OFR2 run on trigonal In4Al2P3As3 [P3m1], at 4 GPa finished: average volume per atom = 23.6 Å3/atom
HSE run on VW2CN2 [C2] finished: average volume per atom = 9.6 Å3/atom
MS-PBEl run on rhombohedral GaAlTe3 [R3c] finished: average volume per atom = 27.4 Å3/atom
PET-OMAD-S (machine-learned potential) run on monoclinic LiO8 [Cm], at 1.5 GPa finished: average volume per atom = 10.2 Å3/atom
r²SCAN run on CuAl2-type In2Cu finished: average volume per atom = 19.5 Å3/atom
HSE12+SOC run on Ca6PtAg [Amm2], +0.75% uniaxial strain along [010] finished: average volume per atom = 33.5 Å3/atom
MEAM (force field) run on Cu3Au-type MnNi3, -2% uniaxial strain along [001] finished: average volume per atom = 11.2 Å3/atom [lab value: unstrained MnNi3 (Pm-3m): volume 11.60 Å³/atom (diffraction)]
PBEsol+U run on BeCdZn2S4 [R3m] finished: average volume per atom = 18.8 Å3/atom
r²SCAN run on orthorhombic PrIrPt [Imma], -1% uniaxial strain along [100] (remark: doubtful: the cell isn't fully relaxed) finished: average volume per atom = 18.6 Å3/atom
GGA-PBEsol run on monoclinic Al4PN2Sb [Pm] finished: average volume per atom = 15.4 Å3/atom
r²SCAN run on Mg4SnGeO8 [F-43m] finished: average volume per atom = 10.7 Å3/atom
GGA-PBEsol run on monoclinic SrCa5Se6 [C2/m] finished: average volume per atom = 26.0 Å3/atom
vdW-DF2 run on monoclinic W2SiGe [P2/m] finished: average volume per atom = 16.8 Å3/atom
MACE-MPA-0 (machine-learned potential) run on trigonal LaY2LuO6 [P3m1], -1.5% biaxial strain in the (0001) plane finished: average volume per atom = 14.0 Å3/atom
HSE run on ScZr2Mg [I-4m2] finished: average volume per atom = 22.8 Å3/atom
GGA-PBEsol run on CsTaO3 [R-3] finished: average volume per atom = 17.7 Å3/atom
WC run on tetragonal BaSrMoWO8 [I-4m2] finished: average volume per atom = 17.9 Å3/atom
GGA-PBEsol run on hexagonal Mg5Zn [P-62m] finished: average volume per atom = 20.6 Å3/atom
MS-PBEl run on trigonal GaAl2N3 [P3m1], -1% biaxial strain in the (0001) plane finished: average volume per atom = 10.7 Å3/atom
PBEsol+U run on hexagonal LaAgO2 [P63/mmc] finished: average volume per atom = 19.2 Å3/atom
MS2 run on L12 Cu3Pt finished: average volume per atom = 12.3 Å3/atom
rVV10 run on monoclinic Bi2STeSe [P2/m] finished: average volume per atom = 30.9 Å3/atom
vdW-DF run on trigonal HfRuI6 [P-31m] finished: average volume per atom = 40.7 Å3/atom
SOGGA run on rhombohedral Zr2CrFe3 [R-3m] (remark: not the ground state) finished: average volume per atom = 13.6 Å3/atom
GGA-PBEsol run on monoclinic LuScTa2O8 [P2] finished: average volume per atom = 12.0 Å3/atom
PET-OMat-S (machine-learned potential) run on orthorhombic Mg3CdO4 [Cmmm], at 10 GPa finished: average volume per atom = 10.1 Å3/atom
r²SCAN run on BeMgSnSiP4 [I-4] finished: average volume per atom = 20.5 Å3/atom
HSE03+SOC run on Ca2HfZrSbP3 [Pm], +1% biaxial strain in the (001) plane finished: average volume per atom = 23.0 Å3/atom
GGA-PBEsol run on monoclinic LiSn2I5 [C2], +1% uniaxial strain along [100] finished: average volume per atom = 38.1 Å3/atom
r²SCAN run on monoclinic Cs2H2SSe [Pm] finished: average volume per atom = 32.8 Å3/atom
GGA-PBEsol run on MnCo3Ga4 [P4/mmm] finished: average volume per atom = 11.8 Å3/atom
r2SCAN+rVV10 run on tetragonal Sn3Si5 [I-42m] finished: average volume per atom = 25.1 Å3/atom